* Hg2Zn3SeTe4 [Imm2]: PBE+D3 (remark: doubtful: it includes the strain energy of another functional's geometry) E_form -0.21 eV per atom
* Zn4SSeTe2 [Pm, #6]: PET-OMat-S (machine-learned potential) E_form -0.59 eV per atom
* PbSb2O6-type CaSb2O6: r²SCAN E_form -2.07 eV per atom
* LiCuS [P42/mmc]: PET-OMat-S (machine-learned potential) E_form -0.72 eV per atom
* WMoS4 [Pm, #6]: LDA (remark: doubtful: it includes the strain energy of another functional's geometry) E_form -1.05 eV per atom
* Al2InGa3P6 [Cm]: PET-MAD-S 1.6 (machine-learned potential) E_form -0.38 eV per atom
* Pb5S4Se [R-3m]: MS2 (remark: doubtful: it includes the strain energy of another functional's geometry) E_form -0.54 eV per atom
* Ti2NbTa2C5 [C2/m, #12]: PET-OMat-S (machine-learned potential) E_form -0.76 eV per atom
* MgZnO2 [I41/amd]: PBE (remark: doubtful: it includes the strain energy of another functional's geometry) E_form -1.98 eV per atom
* NaSbTe2 [R-3m, #166]: PBEsol E_form -0.44 eV per atom
* epsilon-Ag3Sn [Pmmn, #59]: PBE+D3(BJ) (remark: doubtful: it includes the strain energy of another functional's geometry) E_form -0.04 eV per atom [observed: formation enthalpy -18.8 kJ/mol (extrapolated from measurements at 327 to 427 K, at 298 K, by electromotive force measurements)]
* Pb2Ge2Se2STe3 [Cm, #8]: optB88-vdW (remark: doubtful: it includes the strain energy of another functional's geometry) E_form -0.14 eV per atom
* MgZnSnGeO6 [R3]: PBEsol E_form -1.94 eV per atom
* PbTiCl3I3 [P3, #143]: LDA E_form -1.35 eV per atom
* Si2CSn [Cm, #8]: r²SCAN E_form 0.46 eV per atom
* Sn2Si3Ge5 [Imm2, #44]: LDA (remark: doubtful: it includes the strain energy of another functional's geometry) E_form 0.05 eV per atom
* HgPSe3 [C2/c, #15], two-dimensional structure, layer number N = 1: r2SCAN+D3(BJ) E_form -0.12 eV per atom
* AlGaO3 [R3c]: r²SCAN (remark: doubtful: it includes the strain energy of another functional's geometry) E_form -2.73 eV per atom
* TiNb5Cr2C4 [Pm]: r²SCAN (remark: doubtful: it includes the strain energy of another functional's geometry) E_form -0.44 eV per atom
* SnSiO4 [P21, #4]: PBE E_form -1.97 eV per atom
* Tl3GeF7 [P4/mbm, #127]: RPBE (remark: doubtful: it includes the strain energy of another functional's geometry) E_form -2.11 eV per atom
* AuCuIn [Cmcm]: PBE+D3(BJ) (remark: doubtful: it includes the strain energy of another functional's geometry) E_form -0.05 eV per atom
* Na3AgO2 [R-3c, #167]: MACE-MPA-0 (machine-learned potential) E_form -1.05 eV per atom
* wurtzite InSb [P63mc, #186]: r2SCAN+D3(BJ) (remark: doubtful: it includes the strain energy of another functional's geometry) E_form -0.20 eV per atom [observed: InSb (F-43m): formation enthalpy -31 kJ/mol, or -0.16 eV/atom (298 K, thermochemical tables)]